Calculated properties

[r²SCAN] Ta (Im-3m): mean atomic volume = 18.1 A^3/atom [experiment: volume = 18.01 Å³/atom (diffraction)]
[PBEsol] chalcopyrite AgAlS2 (remark: doubtful: two programs disagree under PBEsol): mean atomic volume = 20.7 A^3/atom [experiment: volume = 20.80 Å³/atom (diffraction)]
[r²SCAN] Zr2Cu2SiGeP2 (P-4m2), periodic 1/1 multilayer: mean atomic volume = 15.4 A^3/atom
[PET-MAD-S 1.6+D3(BJ) (machine-learned potential)] CdAs2 (I4122): mean atomic volume = 24.9 A^3/atom
[MACE-MPA-0 (machine-learned potential)] ordered Hf1.5Ti1.5Al (P21/m), periodic 2/2 multilayer: mean atomic volume = 18.6 A^3/atom
[LDA] FeRhPt (I4mm) (remark: not the ground state): mean atomic volume = 12.9 A^3/atom
[PBEsol] ZnGa2Se2S2 (Cmm2), periodic 1/1 multilayer: mean atomic volume = 21.8 A^3/atom
[r²SCAN] CVMo (P3m1), periodic 1/1 multilayer: mean atomic volume = 11.6 A^3/atom
[PET-OMat-S (machine-learned potential)] TiCrAu10 (Pmmm), periodic 1/1 multilayer: mean atomic volume = 17.6 A^3/atom
[HSE06] BaMgO4 (C2): mean atomic volume = 13.5 A^3/atom
[PBEsol] Ta2Pd5Ir5 (P2/m), 1 + 1 superlattice: mean atomic volume = 14.6 A^3/atom
[r²SCAN] AgCuCdSnSe4 (I-4): mean atomic volume = 26.2 A^3/atom
[PBEsol] Cu2Ni2InSb (Imm2), periodic 1/1 multilayer: mean atomic volume = 14.2 A^3/atom
[r²SCAN] Ba4Pt2AuZn (P-6m2): mean atomic volume = 39.5 A^3/atom
[r²SCAN] PtAuAg2 (R-3m), periodic 2/2 multilayer: mean atomic volume = 16.7 A^3/atom
[SevenNet-l3i5 (machine-learned potential)] Zr2Mn2Zn6CuHg (R3m), periodic 1/1 multilayer: mean atomic volume = 16.3 A^3/atom
[r²SCAN] SiTe2 (Pa-3): mean atomic volume = 26.2 A^3/atom
[HSE06] K2TaNbO6 (R3m), periodic 2/2 multilayer: mean atomic volume = 12.8 A^3/atom
[HSE03] TaTiSi (P4/nbm), 2 + 2 superlattice: mean atomic volume = 15.6 A^3/atom
[HSE06] FeNi2W (P4/mmm): mean atomic volume = 11.4 A^3/atom
[PET-OMAD-S (machine-learned potential)] PdRu (P-6m2), periodic 3/3 multilayer: mean atomic volume = 13.9 A^3/atom
[r²SCAN] Ir2Co3Ni3 (Pmn21), periodic 2/2 multilayer: mean atomic volume = 11.7 A^3/atom
[LDA] CaF2 (Fm-3m): mean atomic volume = 12.6 A^3/atom [experiment: volume = 13.59 Å³/atom (diffraction)]
[PBEsol] In4AlBP2Bi4 (C222), periodic 1/1 multilayer: mean atomic volume = 29.2 A^3/atom